Fr2Cs3HBr4 [Cm]
functional: r²SCAN
theoretical density: 4.077 g/cc
nearest-neighbor distance averaged over all atoms: 3.497 Å
a-axis length: 16.14 Å
b-axis lattice constant: 7.268 Å
lattice constant c: 11.42 Å
β angle of the conventional unit cell: 134.9 °

monoclinic ZnTeO4 [P2/c, #13]
functional: r²SCAN
⟨d⟩ from the Te site to its 6 NNs: 1.949 Å

HgIn2SnI4 [C2/m]
functional: r²SCAN
average ε∞: 7.849
directionally averaged long-wavelength refractive index: 2.802

monoclinic BaWAs3 [C2/m, #12]
functional: PBEsol
V/N: 27.9 A^3/atom

hexagonal NaSnAs [P63mc, #186]
functional: HSE06+D3(BJ)
calculated Eg: 0.62 eV
lab value: band gap 0.65 eV (powder, diffuse reflectance)

orthorhombic PdIrGe2 [Pmc21, #26]
functional: HSE06
calculated Eg: 0.00 eV

RbK5P2 [P3m1], +0.75% biaxial strain in the (0001) plane
functional: r²SCAN
E_strain: 0.484 meV atom⁻¹
mean in-plane stress (negative in compression): 0.284 GPa

monoclinic Li2ZnSiS2Se2 [C2, #5]
functional: PBEsol
transverse elastic wave velocity in the polycrystal: 2.370 km/s
θD^el: 289.6 K

hexagonal PtPd3 [P-6m2, #187]
functional: PBEsol+DMFT
largest screened d-shell local moment in the paramagnetic phase: 0.120 Bohr magnetons
largest instantaneous d-shell magnetic moment: 0.735 Bohr magnetons
mass enhancement m*/m: 1.175

pyrite-type SiN2, [111] axis strained uniaxially by -1%
functional: SevenNet-l3i5 (machine-learned potential)
E_strain: 1.486 meV atom⁻¹
tension-positive uniaxial stress: -6.281 GPa

Al6P3AsSb2 [P3m1], +1% uniaxial strain along [0001], other dimensions held
functional: LC-ωPBE
calculated Eg: 5.26 eV

monoclinic Cu3In2GaO6 [C2/m, #12]
functional: r²SCAN
remark: without LO-TO splitting
highest Γ-point phonon frequency: 690 1/cm